Calculated properties

crystal; space group; measured; functional; mean electron mass [electron masses]
Ba7CoV6O21Cl4; No. 63; -; r2SCAN+U; 15.00
Mg2PdO4; Imma; -; DFT-r2SCAN; 0.86
SrTiO3; No. 99; SrTiO3 (Pm-3m): electron mass = 1.5 mₑ (a cyclotron mass, at a low temperature, by quantum oscillations, on electron-doped single crystals); DFT-r2SCAN; 0.67
Rb3SmP2S8; No. 4; -; r2SCAN+rVV10; 0.95
CsTmMo2O8; No. 164; -; DFT-r2SCAN; 1.60
TbCmV2O8; No. 119; -; DFT-r2SCAN; 1.10
Sr2EuSbO6; No. 148; -; DFT-r2SCAN; 6.90
K2P3; No. 69; -; r2SCAN+rVV10; 0.63